DFT results

Ta4Mg5 (No. 139)
functional: EAM (force field)
remark: doubtful: it relaxed to a cell whose proportions differ from the given one's by over 8%
V/N: 20.5 Å3/atom

YSeF (No. 129)
functional: SevenNet-0 (machine-learned potential)
V/N: 18.0 Å3/atom
measured: YSeF (Pnma): volume = 21.28 Å³/atom (diffraction)

IrTiO4 (No. 31)
functional: DFT (PBEsol)
V/N: 10.5 Å3/atom

NiTe5 (P2/m)
functional: DFT (r2SCAN)
V/N: 28.9 Å3/atom

BaRbBr3 (No. 59)
functional: hybrid DFT (HSE06)
V/N: 41.3 Å3/atom

YBiO3 (R3c)
functional: hybrid DFT (HSE06)
V/N: 16.1 Å3/atom

YLaO3 (No. 148)
functional: DFT (PBEsol)
V/N: 15.7 Å3/atom

Ru4Y3Sb (No. 12)
functional: DFT (r2SCAN)
V/N: 18.6 Å3/atom

ordered Pb2BiI0.25Br0.75 (No. 166)
functional: PET-MAD-S 1.6 (machine-learned potential)
V/N: 36.4 Å3/atom

HgCu2SiS4 (No. 121)
functional: DFT (r2SCAN)
V/N: 19.2 Å3/atom

Ca2CdN2 (I4/mmm)
functional: PET-OMAD-S (machine-learned potential)
V/N: 16.8 Å3/atom

Ti2Au (I4/mmm)
functional: DFT (r2SCAN)
V/N: 17.0 Å3/atom

ordered GeS0.5Te0.5 (No. 11)
functional: DFT (r2SCAN)
V/N: 25.2 Å3/atom

VAu2AgSe4 (No. 111)
functional: DFT (PBEsol)
V/N: 26.9 Å3/atom

AgAu2Mg2 (No. 127)
functional: DFT (PBEsol)
V/N: 18.1 Å3/atom

Ga6ZnCa2 (No. 12)
functional: DFT (r2SCAN)
V/N: 19.6 Å3/atom

Al4Pt7Ni (No. 6)
functional: DFT (r2SCAN)
V/N: 14.2 Å3/atom

PtCo4Ir3 (No. 99)
functional: PET-OMat-S (machine-learned potential)
V/N: 12.9 Å3/atom

PtSnS2Se2 (No. 12)
functional: r²SCAN+D3(BJ)
V/N: 22.2 Å3/atom

V3Ru2Fe2 (R-3m)
functional: r²SCAN+rVV10
remark: doubtful
V/N: 12.8 Å3/atom

SnSrCs2GeSe4 (No. 8)
functional: DFT (r2SCAN)
V/N: 34.1 Å3/atom

Ge9C (Cm)
functional: DFT (PBEsol)
V/N: 20.2 Å3/atom

LiH4AsCO3 (No. 14)
functional: MACE-MPA-0+D3(BJ) (machine-learned potential)
V/N: 10.9 Å3/atom

orthorhombic SnSe (No. 62)
functional: r²SCAN+rVV10
V/N: 27.4 Å3/atom
measured: SnSe (Fm-3m): volume = 27.27 Å³/atom (diffraction)

Cu4As (No. 87)
functional: N12
V/N: 12.4 Å3/atom

Cs2CdGeS3O (P1)
functional: MACE-MPA-0 (machine-learned potential)
V/N: 29.7 Å3/atom

DyS (Fm-3m)
functional: PET-OMat-S (machine-learned potential)
remark: not the ground state
V/N: 21.0 Å3/atom

Ir3Pd5 (Cmmm)
functional: DFT (PBEsol)
V/N: 14.3 Å3/atom

SrSeV2O8 (No. 12)
functional: DFT (r2SCAN)
V/N: 14.6 Å3/atom

YKSiSe3S (No. 4)
functional: hybrid DFT (HSE06)
V/N: 27.6 Å3/atom

Ga2Ti2Hf (No. 127)
functional: PET-MAD-S 1.6 (machine-learned potential)
V/N: 17.1 Å3/atom

Ta2Ru3IrAl2 (P4mm)
functional: DFT (PBEsol)
V/N: 14.4 Å3/atom